Computed values

| formula | symmetry | measured | functional | remark | E$_{f}$ [eV/atom] |
|---|---|---|---|---|---|
| alpha-cobaltous iodide | P$\bar{3}$m1 | formation enthalpy = -21 kcal/mol (CdI2 type, 298 K) | BEEF-vdW, with its ensemble's spread | - | -0.04 |
| BrCdHgS | Cmmm | - | SCAN | - | -0.32 |
| K$_{2}$S$_{5}$Sn$_{2}$ | C2/c | - | PBE | - | -0.77 |
| antimony telluride iodide | C2/m | formation enthalpy = -0.193 eV per atom (at 298 K, by electromotive force measurements) | LAK | - | -0.22 |
| cubic perovskite potassium trifluoronickelate | - | - | revTPSS | - | -2.19 |
| monoclinic GeP | C2/m | formation enthalpy = -21 kJ/mol, or -0.109 eV/atom (298.15 K) | AM05 | it relaxed far from the starting structure | -0.02 |
| B2 MgAg | Pm-3m | formation enthalpy = -37 kJ/mol | LAK | - | -0.09 |
| ZrB12 | Fm-3m | - | SCAN | - | -0.24 |
| schafarzikite (FeO$_{4}$Sb$_{2}$) | - | - | r²SCAN, corrected for spin-orbit coupling | - | -1.37 |
| NaMnF3 | Pnma | - | optB88-vdW | - | -2.71 |
| zircon terbium orthovanadate | - | - | RPBE | - | -2.91 |
| Ba2Cu3O4Cl2 | I4/mmm | - | r²SCAN+rVV10 | - | -1.81 |
| FeB-type PtY | - | formation enthalpy = -208 kJ/mol (powder, direct synthesis calorimetry at 1473 K) | HSE06 | - | -1.38 |
| hexaboron monoxide | R$\bar{3}$m | - | r²SCAN+rVV10 | - | -0.76 |
| tetraindium triselenide | Pnnm | - | RPBE | - | -0.41 |
| vanadyl molybdate | P4/n | - | MS2 | - | -2.19 |